PBEsol predicts that PtNi2 in I4/mmm has a calculated bandgap energy of 0.0 eV. HSE06 predicts that a (001)-oriented As$_2$Pd surface in C2/c, no. 15 (13.3 Å thick film) has a calculated bandgap energy of 0.0 eV. Experimentally, bulk FK (rock salt, Fm-3m) has a band gap of 10.8 eV (mostly low-temperature values). PBEsol gives a (110)-oriented rocksalt FK surface (20.6 Å thick film) a calculated bandgap energy of 4.8 eV. Experimentally, bulk MgO3Ti (R-3) has a band gap of 3.7 eV (298 K). HSEsol predicts that the (0001) surface plane of geikielite (MgO$_3$Ti) in R$\bar{3}$, no. 148 (9.4 Å thick film) has a calculated bandgap energy of 3.7 eV. PBEsol gives the (100) surface of SnCuO2 in P4/nmm (5.7 Å film) a calculated bandgap energy of 0.0 eV. PBE0 gives Ac4O4Br3Cl in I4mm a calculated bandgap energy of 6.3 eV. In the lab, Si0.5Ge0.5 (alloy, amorphous) shows an optical gap of 1.43 eV (film, hydrogenated a-Si,Ge:H, about 50 at.% Ge, magnetron sputtered, Tauc plot). PBE gives a (10$\bar{1}$0)-oriented ordered Si$_{0.5}$Ge$_{0.5}$ surface in P6$_3$mc, no. 186 (13.6 Å thick hydrogen-passivated film) a calculated bandgap energy of 0.6 eV. HSE06@PBE predicts that a sheet of Bi2STe2 has a calculated bandgap energy of 1.5 eV. PBEsol gives a (010) slab of Ga$_3$Sn (≈8-Å-thick layer with the outermost Sn substituted by Ge, indices in the ordered crystal's lattice basis) a calculated bandgap energy of 0.0 eV. HSE06@PBE gives Ga2SeS in P3m1 a calculated bandgap energy of 2.0 eV. optB88-vdW predicts that a (100)-oriented AgIrSi$_2$ surface in Pmn2$_1$, no. 31 (7.1 Å thick film) has a calculated bandgap energy of 0.0 eV. As measured, GeMgN2 (Pna21) has a band gap of 4.28 eV (film, optical transmittance). PBE predicts that GeMgN$_2$ in P3m1, no. 156 (remark: doubtful: the gap is so narrow that the bands may be crossed or inverted) has a calculated bandgap energy of 0.0 eV.